DFT results

Q: What does r2SCAN+rVV10 give for Mo3SnSe6Te2 [P3m1, No. 156] (external pressure of 4.5 GPa)?
A: The density of states within about 0.4 eV of the Fermi energy is 0.550 states/eV per atom.

Q: What does hybrid DFT (HSE06) give for Zn5Cd3S6Te2 [P3m1, No. 156]?
A: The cell parameter a is 4.087 Å, the c is 26.76 Å, the crystal density is 4.768 g/cm^3, the mean NN distance is 2.432 Å, the distance from tellurium to the closest atom in its first coordination shell is 2.584 Å and the maximum distance from Te to its first-shell neighbors is 2.815 Å.

Q: What does vdW-DF2 give for Ni4PtHf [F-43m, No. 216]?
A: The density of states within about 0.2 eV of the Fermi energy is 0.978 states/eV per atom.

Q: What does BLYP give for PtFe2B2 [P4/mbm, No. 127]?
A: The net spin moment is 0.80 Bohr magnetons per atom.

Q: What does r2SCAN+D3(BJ) give for Al2GaAs3 [P3m1, No. 156] ((0001) plane strained biaxially by +3.6%, remaining dimensions unchanged)?
A: The harmonic mean of the directional hole effective masses is 0.192 m0.

Task: estimate the hybrid DFT (HSE06) result for GaInMgSiO6 [R3, No. 146].
Answer: volume per atom 9.8 A^3/atom

Q: What does SevenNet-l3i5 (machine-learned potential) give for Ti3SrBa2O9 [Cm, No. 8] (remark: without LO-TO splitting)?
A: The highest-frequency Γ mode without LO–TO splitting is 740 1/cm.

Task: estimate the r2SCAN+rVV10 result for C7H3F2As [P2_1/m, No. 11] (external pressure of 2 GPa).
Answer: harmonic mean of the directional hole effective masses 2.217 m0

Q: What does r2SCAN+D3(BJ) give for C4H9PO4S [Pc, No. 7] (uniaxial strain ∥ [001]: +3%)?
A: The calculated band gap E_g is 4.41 eV.

Task: estimate the DFT (r2SCAN) result for Al2Cu2IrAg [Fmm2, No. 42].
Answer: volume per atom 14.8 A^3/atom

Task: estimate the TM result for GaCuMn2 [P4/mmm, No. 123].
Answer: formation enthalpy -0.08 eV per atom

Q: What does DFT (r2SCAN) give for Ti2S [P6_3/mmc, No. 194]?
A: The volume per atom is 16.1 A^3/atom.
Experimentally, Ti2S (Pnnm) has a volume of 14.72 Å³/atom (diffraction).